Simulation summary

When YbRu2P2 (I4/mmm) is calculated with PBEsol, the formation energy per atom is -1.05 eV/atom.
When Ta8CoSi3 (No. 89) is calculated with PBEsol, the longitudinal sound velocity vl (polycrystalline) is 5.338 km s⁻¹, the transverse elastic wave velocity in the polycrystal is 3.023 km s⁻¹ and the θD from the mean sound velocity is 399.9 K.
We ran MACE-MPA-0 (machine-learned potential) on Mg3ZnSe3Te (Cm) and found that its transverse elastic wave velocity in the polycrystal is 2.153 km s⁻¹ and its θD from the mean sound velocity is 236.6 K.
We ran HSE12s+SOC on Zn2ZrO4 (No. 74) and found that its computed Eg is 4.30 eV.
We ran PET-MAD-S 1.6 (machine-learned potential) on ordered In0.5Al0.5P0.25As0.75 (No. 156) (+2.4% biaxial strain in the (10-10) plane, other dimensions held) and found that its lowest zone-centre optic mode frequency (negative when imaginary) is 45.52 cm-1.
When B7NP6 (No. 146) is calculated with PET-OMat-S+D3(BJ) (machine-learned potential), the K0 is 177 GPa.
We ran r2SCAN on TiVCo2As2 (No. 115) and found that its computed Eg is 0.00 eV.
We ran EAM (force field) on ZrAu2Al (P63/mmc) and found that its lowest zone-centre optic mode frequency (negative when imaginary) is 39.93 cm-1.
We ran r2SCAN on FePt (iron platinum) (No. 129) (remark: doubtful: it relaxed to a cell whose proportions differ from the given one's by over 8%) and found that its formation energy per atom is -0.22 eV/atom. When FePt (P4/mmm) is measured, the formation enthalpy is -46 kJ/mol, or -0.2384 eV/atom (high-temperature direct synthesis calorimetry).
When PbBrI (R-3m) (+1% biaxial strain in the (0001) plane) is calculated with HSE12s, the computed direct band gap is 2.943 eV.
When NbOFBr2 (C2) is calculated with PBEsol+DMFT, the largest paramagnetic-state d-shell local moment at long times is 0.000 μ_B and the max. d-shell μ_inst is 1.447 μ_B.
We ran LDA on NaAuTe (No. 216) and found that its longitudinal sound velocity vl (polycrystalline) is 3.355 km s⁻¹, its transverse elastic wave velocity in the polycrystal is 1.733 km s⁻¹ and its θD from the mean sound velocity is 201.6 K.
We ran HSE06 on L12 NbCo3 and found that its cell volume per atom is 11.5 Å3/atom.
We ran evGW0@PBEsol on POFCl2 (No. 14) (at 6 GPa) and found that its computed direct band gap is 9.048 eV.
When InAl2P3 (No. 44) (on the lattice of InAl2As3) is calculated with GLLB-SC (remark: doubtful), the conduction-band effective mass is 0.16 m_e.
When GdSeF (No. 129) (on the lattice of GdSF) is calculated with SevenNet-l3i5+D3(BJ) (machine-learned potential) (remark: without LO-TO splitting), the highest Γ-point phonon frequency is 335 cm-1.